| formula | space group | system | method | remark | result | experimental value |
|---|---|---|---|---|---|---|
| X2-Lu2SiO5 | - | neutral O vacancy | DFT-r2SCAN | - | net magnetic moment of the vacancy supercell relative to the pristine supercell 0.00 μ_B | - |
| AgCuZnGeTe4 | I-4 | - | DFT-r2SCAN | - | formation energy -0.2 eV/atom | - |
| Hf3C2O | C2/m | (310) surface | DFT-PBEsol | - | electron work function 2.7 eV | - |
| PrIO5 | C2/c | - | DFT-HSE06 | 4f levels left out | calculated min. direct gap 3.34 eV; bandgap calculated with spin–orbit coupling (SOC) 3.14 eV | - |
| MgZnTeSe | R3m | start: r²SCAN | G₀W₀@r²SCAN | - | lowest direct QP gap from one-shot GW starting from r2SCAN 3.08 eV; smallest vertical gap minus band gap by single-shot GW on r2SCAN orbitals 0.00 eV | - |
| Ta6W5Rh | Immm | - | r²SCAN+rVV10 | - | net magnetization 0.0 μB per atom | - |
| GdBiTe3 | R-3m | - | r²SCAN+rVV10 | - | K_0 27 GPa | - |
| alpha-MnAs | P63/mmc | - | OFR2 | the magnetic order is undecided | net magnetization 1.5 μB per atom | saturation moment per atom 1.7 μB (hexagonal NiAs-type, single crystal, 0 K, magnetization) |
| TaV2O | Cmcm | spin polarization neglected | DFT-r2SCAN | - | formation energy -0.7 eV/atom | - |
| CaMoO4 | I41/amd | - | r²SCAN+rVV10 | - | formation energy -2.7 eV/atom | CaMoO4 (I41/a): formation enthalpy -1541.4 kJ/mol (single crystal, 298 K) |
| AgIrS2 | P21/m | neutral S vacancy, S-rich limit | DFT-r2SCAN | - | formation energy E_f 2.5 eV | - |
| CeCo2Si2 | I4/mmm | (103) surface | DFT-r2SCAN | - | electron work function 3.8 eV | - |
| PdTe2 | P-3m1 | (0001) surface | DFT-r2SCAN | - | electron work function 4.8 eV | - |
| Ba8Ta7WO16N8 | P4mm | - | r²SCANh | - | maximum atomic magnetic moment μ_max 0.29 μ_B; magnetization 0.00 T; magnetic energy difference ΔE = E_other − E_FM (lowest-energy other order) -58 meV per magnetic atom | - |
| KLaS2 | R-3m | - | an estimate of Ce³⁺'s light (PBEsol ΔSCF and a learned potential's force constants, scaled to measurement) | - | estimated E_em (Ce³⁺, 5d→4f) 2.49 eV | - |
| Pt5Ge | C2/m | (011) facet | DFT-r2SCAN | - | γ_surf 1.6 J/m^2 | - |
| RbBiCl4 | Cmc21 | - | r²SCAN+rVV10 | - | formation energy -1.6 eV/atom | - |
| Ru5Ir | P-62m | (0001) facet | RPBE | on the Ru side of (0001), next to Ru | dissociation barrier of adsorbed N2 (RPBE) 1.71 eV; dissociative adsorption barrier of gas-phase N2 (RPBE) 1.30 eV; RPBE dissociative adsorption energy of N2 (adjacent fragments) -1.34 eV; N2 dissociation TS energy (RPBE) 1.304 eV | - |
| V2Sb | Pmmn | (001) facet | DFT-r2SCAN | - | γ_surf 0.8 J/m^2 | - |
| Li16Ta15SbO48 | Cm | (010) facet | DFT-r2SCAN | - | γ_surf 0.7 J/m^2 | - |
| VRh4Pt4 | I4/mmm | (110) surface | DFT-r2SCAN | - | electron work function 5.1 eV | - |
| ZrMnFe | Amm2 | - | DFT-r2SCAN | - | formation energy -0.1 eV/atom | - |
| SrGa12O19 | P63/mmc | - | DFT-r2SCAN | - | K_0 197 GPa | - |
| Lu3SnC | Pm-3m | - | r²SCAN+rVV10 | - | formation energy -0.8 eV/atom | - |